First-principles data

DFT-HSE06 run on fluorite-type H2La finished: volume = 15 Å³/atom [lab value: volume = 15.17 Å³/atom (diffraction)]
r²SCANh run on P2S6Sn2 [Pc] finished: volume = 25 Å³/atom [lab value: volume = 22.86 Å³/atom (diffraction)]